Calculated properties

crystal  space group  case  experiment  method  remark  result
Sr2LuPO6  Fm-3m  -  -  r2SCAN0  -  theoretical minimum direct band gap 7.894 eV
AgSr<sub>2</sub>Sb  R-3m, No. 166  -  -  TM  doubtful: the gap is so narrow that the bands may be crossed or inverted  theoretical minimum direct band gap 0.226 eV
AlGa<sub>2</sub>PAs<sub>2</sub>  I-4m2, No. 119  at p = 2 GPa  -  HSE06 hybrid DFT  -  theoretical minimum direct band gap 2.244 eV
anti-B-sesquioxide-type magnesium nitride  -  -  Mg3N2 (anti-bixbyite, Ia-3): band gap 2.8 eV  HSE06 hybrid DFT  -  theoretical minimum direct band gap 2.693 eV
monoclinic copper germanium sulfide  -  -  band gap 1.59 eV (exciton photoluminescence)  HISS  -  theoretical minimum direct band gap 2.018 eV
La<sub>2</sub>SrS<sub>2</sub>F<sub>4</sub>  I4/mmm, No. 139  (001) biaxial strain, ε = +1%  -  HISS+SOC  -  theoretical minimum direct band gap 3.137 eV; ΔE vs. the undeformed cell 1.781 meV/atom; average of the two in-plane principal stresses (tension taken as positive) 1.564 GPa
YNa<sub>2</sub>CsCl<sub>6</sub>  R3, No. 146  -  -  AM05  -  theoretical minimum direct band gap 5.260 eV
Hg2Te2Se3S  Cm  +1.5% biaxial strain in the (001) plane, other dimensions held  -  CAM-B3LYP+SOC  -  theoretical minimum direct band gap 3.619 eV
Zn3SnTe4  I-42m  -  -  r2SCAN meta-GGA  -  theoretical minimum direct band gap 1.379 eV
Cd<sub>2</sub>Mg<sub>4</sub>TeSe<sub>5</sub>  P1, No. 1  under uniaxial strain of -2% in the [001] direction  -  TPSSh  -  theoretical minimum direct band gap 2.556 eV
ordered Cd<sub>0.75</sub>Mg<sub>0.25</sub>Se  I-42m, No. 121  -  -  WC  -  theoretical minimum direct band gap 0.960 eV
ZnCs4P2  R-3m  +1.6% biaxial strain in the (0001) plane, other dimensions held  -  HISS+SOC  -  theoretical minimum direct band gap 1.864 eV
Be2SSe  P-4m2  -1% biaxial strain in the (100) plane  -  HSE06 hybrid DFT  -  theoretical minimum direct band gap 3.532 eV
BeK<sub>4</sub>P<sub>2</sub>  R-3m, No. 166  -  -  evGW0@r2SCAN  -  theoretical minimum direct band gap 2.685 eV
Bi<sub>2</sub>Cl<sub>2</sub>I<sub>3</sub>Br  P1, No. 1  -  -  HSE06+D3(BJ)  -  theoretical minimum direct band gap 3.104 eV; hole effective mass m<sub>h</sub>* harmonically averaged over directions 0.801 m_0; Voigt–Reuss–Hill shear modulus 5.76 GPa; Hill-averaged Young's modulus 14.87 GPa; polycrystalline Poisson's ratio ν (Hill average) 0.291
ordered Ga<sub>0.125</sub>Al<sub>0.875</sub>Sb  P3m1, No. 156  -  -  r2SCAN0  -  theoretical minimum direct band gap 2.061 eV